Calculated properties

PBEsol run on α-BeSO4 finished: cell parameter a = 4.534 Å, length of lattice vector c = 6.923 Å, ρ_calc = 2.452 g cm⁻³, average nearest-neighbor distance = 1.501 Å; vs measured: a = 4.493, c = 6.894 Å (tetragonal), density = 2.44 g/cm³ (298 K)
PBEsol run on NaCl-type LaTe finished: cell parameter a = 6.390 Å, ρ_calc = 6.785 g cm⁻³, average nearest-neighbor distance = 3.195 Å; vs measured: a = 6.409 Å (NaCl type), density = 6.68 g/cm³ (cubic, theoretical density)
PBEsol run on NaInO2 (space group R-3m) finished: cell parameter a = 3.239 Å, length of lattice vector c = 16.39 Å, ρ_calc = 5.680 g cm⁻³, average nearest-neighbor distance = 2.263 Å, shortest bond length from In to its first coordination sphere = 2.204 Å, maximum first-shell In–neighbour separation r_max = 2.204 Å; vs measured: a = 3.235 Å (rhombohedral delafossite, hexagonal setting)
PBEsol run on C11b Ti2Pd finished: cell parameter a = 3.089 Å, length of lattice vector c = 9.778 Å, ρ_calc = 7.196 g cm⁻³, average nearest-neighbor distance = 2.710 Å; vs measured: a = 3.09, c = 10.084 Å (C11b)
PBEsol run on NiAs-type ScTe finished: cell parameter a = 4.035 Å, length of lattice vector c = 6.961 Å, ρ_calc = 5.840 g cm⁻³, average nearest-neighbor distance = 2.908 Å; vs measured: a = 4.12, c = 6.748 Å (NiAs type, 298 K), density = 5.65 g/cm³ (hexagonal, 298 K)
PBEsol run on alpha-quartz SiO2 finished: cell parameter a = 4.958 Å, length of lattice vector c = 5.453 Å, ρ_calc = 2.578 g cm⁻³, average nearest-neighbor distance = 1.621 Å, shortest bond length from Si to its first coordination sphere = 1.621 Å, maximum first-shell Si–neighbour separation r_max = 1.625 Å; vs measured: a = 4.913, c = 5.405 Å (quartz, 298 K), density = 2.65 g/cm³ (α-quartz (low quartz))
PBEsol run on Zr3Al (space group Pm-3m), P = 2 GPa finished: cell parameter a = 4.303 Å, ρ_calc = 6.266 g cm⁻³, average nearest-neighbor distance = 3.043 Å, shortest bond length from Zr to its first coordination sphere = 3.043 Å, maximum first-shell Zr–neighbour separation r_max = 3.043 Å, relative volume variation = -1.792 %; vs measured: Zr3Al (Cu3Au type, Pm-3m) at ambient pressure: a = 4.372 Å; Zr3Al (Pm-3m) at ambient pressure: density = 5.971 g/cm³ (X-ray density)
PBEsol run on zincblende MgTe finished: cell parameter a = 6.441 Å, ρ_calc = 3.776 g cm⁻³, average nearest-neighbor distance = 2.789 Å, avg. distance from Mg to its 4 NNs = 2.789 Å; vs measured: a = 6.42 Å (zincblende); MgTe (wurtzite, P63mc): density = 3.85 g/cm³
PBE+D3(BJ) run on brucite MgH2O2 (space group P-3m1), +0.5% uniaxial deformation along [11-20] finished: cell parameter a = 3.154 Å, length of lattice vector c = 4.581 Å, ρ_calc = 2.446 g cm⁻³, average nearest-neighbor distance = 1.191 Å, shortest bond length from O to its first coordination sphere = 0.965 Å, maximum first-shell O–neighbour separation r_max = 0.965 Å; vs measured: unstrained MgH2O2 (brucite, P-3m1): a = 3.147, c = 4.769 Å, density = 2.4 g/cm³ (synthetic)
PBEsol run on rocksalt LiCl, P = 6 GPa finished: cell parameter a = 4.867 Å, ρ_calc = 2.442 g cm⁻³, average nearest-neighbor distance = 2.434 Å, shortest bond length from Li to its first coordination sphere = 2.434 Å, maximum first-shell Li–neighbour separation r_max = 2.434 Å, relative volume variation = -11.67 %; vs measured: LiCl (Fm-3m) at ambient pressure: density = 2.05 g/cm³ (initial density of shock-compression sample); LiCl (rock-salt (B1), Fm-3m) at ambient pressure: a = 5.13 Å (298 K)
PBEsol run on Na (space group Im-3m), at 8 GPa finished: cell parameter a = 3.596 Å, ρ_calc = 1.642 g cm⁻³, average nearest-neighbor distance = 3.114 Å, shortest bond length from Na to its first coordination sphere = 3.114 Å, maximum first-shell Na–neighbour separation r_max = 3.114 Å, relative volume variation = -35.92 %; vs measured: Na (Im-3m) at ambient pressure: density = 0.9712 g/cm³ (298 K); Na (bcc, Im-3m) at ambient pressure: a = 4.29 Å (298 K)
rev-vdW-DF2 run on Ge2STe (space group R3m), +0.5% biaxial strain in the (0001) plane finished: cell parameter a = 4.024 Å, length of lattice vector c = 20.42 Å, ρ_calc = 5.305 g cm⁻³, average nearest-neighbor distance = 2.704 Å, shortest bond length from Ge to its first coordination sphere = 2.603 Å, maximum first-shell Ge–neighbour separation r_max = 2.997 Å
PBEsol run on MgGeN2 (space group R-3m) finished: cell parameter a = 2.965 Å, length of lattice vector c = 14.92 Å, ρ_calc = 5.478 g cm⁻³, average nearest-neighbor distance = 2.079 Å, shortest bond length from N to its first coordination sphere = 2.040 Å, maximum first-shell N–neighbour separation r_max = 2.197 Å; vs measured: MgGeN2 (Pna21): density = 4.41 g/cm³ (X-ray density, X-ray powder diffraction)
PBEsol run on CaF2-type CoSi2, P = 5 GPa finished: cell parameter a = 5.269 Å, ρ_calc = 5.226 g cm⁻³, average nearest-neighbor distance = 2.282 Å, shortest bond length from Si to its first coordination sphere = 2.282 Å, maximum first-shell Si–neighbour separation r_max = 2.282 Å, relative volume variation = -2.405 %; vs measured: CoSi2 (Fm-3m) at ambient pressure: density = 4.9 g/cm³ (300 K); CoSi2 (fluorite, Fm-3m) at ambient pressure: a = 5.365 Å (298 K)
r2SCAN run on RbO3Cl (space group R3m) finished: cell parameter a = 6.066 Å, length of lattice vector c = 8.058 Å, ρ_calc = 3.277 g cm⁻³, average nearest-neighbor distance = 1.805 Å; vs measured: a = 6.09, c = 8.13 Å (G0_7 type), density = 3.19 g/cm³ (given as specific gravity)
PBEsol run on InAl2BN4 (space group P-42m) finished: cell parameter a = 4.373 Å, length of lattice vector c = 4.270 Å, ρ_calc = 4.791 g cm⁻³, average nearest-neighbor distance = 1.770 Å, shortest bond length from B to its first coordination sphere = 1.649 Å, maximum first-shell B–neighbour separation r_max = 1.649 Å